Computed values

According to r2SCANh, Zn$_2$SiS$_4$ (P$\bar{4}$2m) has a volume of 20.2 Å³/atom.
According to r²SCAN, Rh$_5$Be$_4$Si (R$\bar{3}$m) has a density of 8.77 g/cm³, an energy above competing phases of 6 meV/atom, a cohesive energy of 5.49 eV/atom and a states at Fermi level of 0.24 per eV per atom.
According to r2SCAN+D3, Cu2HgHfTe4 (P-42m) has a net moment of 0.00 μB/atom.
According to r²SCAN, CoNiBe$_6$ (P4/mmm) has a largest atomic moment of 0.92 μB, a magnetisation of 0.00 T, a size of the spin polarisation at Fermi level of 0.0 % and a lead of parallel spins over the best other order of -28 meV per magnetic atom.
According to PBE, Cu2Sb-type MnZnSb has a largest atomic moment of 2.58 μB, a magnetisation of 0.54 T, a size of the spin polarisation at Fermi level of 43 % and a lead of parallel spins over the best other order of 2 meV per magnetic atom.
At the PBE level, EuBe3O4 (P-62c) shows a net moment of 0.88 μB/atom.
At the r²SCAN level, Cd2SnBi3 (C2/m) shows an energy of formation of 0.07 eV/atom.
At the r2SCAN+U level, manganese(II) oxide (Pmn2$_1$) shows a theoretical band gap of 0.98 eV. Experiment gives MnO (Fm-3m) a band gap of 4.13 eV (powder, UV-vis spectroscopy).